Simulation summary

NiAl (R3̄m), (112̄0) slab, 4.1 Å film; DFT-PBE; theoretical band gap 0.00 eV [expt.: bulk NiAl (CsCl structure, Pm-3m): band gap 0 eV (metallic, no gap)]
HfVGe (I4/mmm), (001) slab, 21.6 Å film; DFT-PBE; theoretical band gap 0.00 eV
fluorite CdF₂ (Fm3̄m), (110) slab, 9.5 Å film; PBE0@PBE; theoretical band gap 5.77 eV [expt.: bulk CdF2 (cubic fluorite, Fm-3m): band gap 8.0 eV]
YCd₄SbO₄ (P4/mmm); hybrid DFT (HSE06); theoretical band gap 0.56 eV
Rb2ZrF6 (P-3m1); GW (G₀W₀@PBE); theoretical band gap 10.97 eV
Sn3Bi2 (P-3m1), (0001) surface, 14.0 Å film; DFT-PBE; theoretical band gap 0.00 eV
Al₆As₅P (P31m), (101̄0) slab, 18.1 Å film; hybrid DFT (HSE06); theoretical band gap 2.20 eV
Li₄Ag₂PbBi (R3m), (112̄0) slab, 7.1 Å film; r2SCAN+SOC; theoretical band gap 0.00 eV
Cd₃Br₄Cl₂ (P1̄); HSE06@PBE; theoretical band gap 3.98 eV
Ti₂Zn, (001)-cut slab, about 11 Å thick; DFT (r2SCAN); theoretical band gap 0.00 eV
vacancy-ordered double perovskite Cs2SnCl6 (Fm-3m); GW (G₀W₀@PBE); theoretical band gap 5.16 eV [expt.: optical gap 4.89 eV (powder, diffuse reflectance)]
WMoN (I-4m2), (100) surface, 4.2 Å film; DFT-PBE; theoretical band gap 0.00 eV
ullmannite-type PdSbSe, (001) slab, 9.5 Å film; DFT-PBE; theoretical band gap 0.00 eV [expt.: bulk PdSbSe (phase not stated): band gap 0 eV (a metal, no gap)]
α-cristobalite SiO₂ (P4₃2₁2), (001) slab, 7.0 Å film; HSE06@PBE; theoretical band gap 5.53 eV [expt.: bulk SiO2 (phase not stated): band gap 8.8 eV]
InAlGaN3 (Cm); SCAN; theoretical band gap 1.68 eV
ZrSSe (P3m1), two-dimensional crystal, 2 layers; SCAN; theoretical band gap 0.84 eV [expt.: ZrSSe (P-3m1): band gap 1.46 eV (single crystal, n-type, approximate)]
K₄Ag₂SbAs (Amm2); hybrid DFT (HSE06); theoretical band gap 1.73 eV
Al2SeS (R3m), sheet, 1 layer; HSE06@PBE; theoretical band gap 2.83 eV
SrAl2Si2 (P-3m1), (10-11) surface, 9.8 Å film; DFT-PBEsol; theoretical band gap 0.00 eV
TiGeSi (Fdd2); MS2; theoretical band gap 0.00 eV
CsK (P4/mmm); PBEsol+D3(BJ); theoretical band gap 0.00 eV
CaC2-type BaO₂; HSE06@PBE; theoretical band gap 3.98 eV
In₄AsN₂Sb (Pmm2); DFT (LDA); theoretical band gap 0.00 eV
BeBr2 (Ibam); HSE06@PBE; theoretical band gap 6.52 eV